DFT results

GW (G0W0 from r²SCAN) predicts that BiHg3Se4Br in P63mc (start: r²SCAN) has a theoretical energy gap of 2.02 eV.
HSE06 predicts that tetragonal RbCuO in No. 139 has a theoretical energy gap of 2.78 eV.
r²SCAN predicts that MgCN2 in C2/m has a density of 2.52 g/cm3, an energy above the lowest-energy combination of other phases of 26 meV atom⁻¹ and an atomisation energy per atom of 5.45 eV/atom.
HSE06 gives Cu2Hg2S3 in C2 a theoretical energy gap of 1.60 eV.
r²SCAN+U predicts that monoclinic NaLiV2O4 in No. 8 has a maximum local moment m_max of 1.52 Bohr magnetons, a saturation magnetisation μ_0M_s of 0.00 T, a spin polarization ratio at the Fermi energy (absolute value) of 0.0 % and an energy of the lowest non-ferromagnetic order relative to the ferromagnetic state of -41 meV per magnetic atom.
r²SCAN gives orthorhombic YbCoC2 in No. 38 a magnetic moment of 0.23 μB per atom.
r²SCAN predicts that orthorhombic VMo3Ni2B4 in No. 38 has a theoretical energy gap of 0.00 eV.
r²SCAN+rVV10 predicts that trigonal KBe2ReN4 in No. 143 has a magnetic moment of 0.00 μB per atom.
PBE gives orthorhombic Cs5GdS4 in No. 23 a density of 3.43 g/cm3, an energy above the lowest-energy combination of other phases of 23 meV atom⁻¹ and an atomisation energy per atom of 3.28 eV/atom.
r²SCAN+rVV10 gives rhombohedral BaNiF6 in No. 166 a formation enthalpy of -2.82 eV/atom.
r²SCAN+D4 gives NbI3Br in P-1 a theoretical energy gap of 0.90 eV.
r²SCAN predicts that tetragonal Fe4Co2IrPt in No. 123 has a density of 11.81 g/cm3, an atomisation energy per atom of 5.30 eV/atom and a density of states at the Fermi level of 0.817 per eV per atom.
r²SCANh predicts that rock-salt ZnO in Fm-3m has a theoretical energy gap of 2.54 eV. In the lab, ZnO (hexagonal) shows a band gap of 3.3 eV (298 K, direct, approximate).
r²SCAN+rVV10 predicts that hexagonal La2O2S in P-3m1 has a density of 5.78 g/cm3, an energy above the lowest-energy combination of other phases of -117 meV atom⁻¹ and an atomisation energy per atom of 6.95 eV/atom. Experimentally, it has a density of 5.87 g/cm³ (293 K).
r²SCAN+rVV10 predicts that K2NaBi in Fm-3m has a density of 3.48 g/cm3 and an atomisation energy per atom of 1.78 eV/atom.
r²SCAN+rVV10 predicts that Li2VCl4 in Imma has an atomic volume of 19.5 Å3/atom.
r²SCAN+U+rVV10 gives delta-Mn2GeO4 a magnetic moment of 0.00 μB per atom.
r²SCAN gives hexagonal Be3ZrN3 in No. 187 a maximum local moment m_max of 0.32 Bohr magnetons and a saturation magnetisation μ_0M_s of 0.00 T.
r²SCAN+rVV10 predicts that trigonal KAgPdI6 in No. 163 has a formation enthalpy of -0.42 eV/atom.
HSE06 gives cubic LiTl2YCl6 in No. 225 a formation enthalpy of -1.84 eV/atom.
r²SCAN predicts that tetragonal CuV2O6 in No. 98 has a maximum local moment m_max of 0.66 Bohr magnetons, a saturation magnetisation μ_0M_s of 0.04 T and an energy of the lowest non-ferromagnetic order relative to the ferromagnetic state of 0.9 meV per magnetic atom. Experimentally, CuV2O6 (triclinic, P-1) has an ordered moment of 0.72 μB (for Cu, 0 K, powder neutron diffraction with NMR extrapolation).
diffusion Monte Carlo on cohesion (with LDA's fixed nodes) predicts that low-cristobalite AlPO4 has a cohesive energy E_coh from diffusion quantum Monte Carlo of 5.89 eV/atom.
r²SCAN gives Ti5MnSb2 in I4/mcm a maximum local moment m_max of 2.62 Bohr magnetons, a saturation magnetisation μ_0M_s of 0.11 T and a spin polarization ratio at the Fermi energy (absolute value) of 23 %.
PBE predicts that monoclinic H3B7O9 in No. 5 has an atomic volume of 26.3 Å3/atom.
HSE06 predicts that Li2CuAs in F-43m has a theoretical Eg (direct) of 1.45 eV.
r²SCAN gives NaLi2P in P63/mmc a magnetic moment of 0.00 μB per atom.
r²SCAN+U predicts that tetragonal Cs4FeCr3O8 in No. 81 has a magnetic moment of 0.25 μB per atom.
r²SCAN predicts that tetragonal RaCu2S2 in No. 139 has a density of 6.94 g/cm3, an energy above the lowest-energy combination of other phases of 36 meV atom⁻¹ and an atomisation energy per atom of 4.08 eV/atom.
PBE predicts that orthorhombic K2As3 in No. 69 has an atomic volume of 33.2 Å3/atom.
derived from G0W0 from HSE06 gives KNaPdF4 in Pmmm a G₀W₀ quasiparticle gap opening relative to HSE06 of 2.46 eV.
r²SCAN+D4 predicts that WTeSe in P63mc has a density of 9.33 g/cm3 and an energy above the lowest-energy combination of other phases of 45 meV atom⁻¹.
r²SCAN predicts that hexagonal InPbBi2 in No. 187 has a formation enthalpy of 0.07 eV/atom.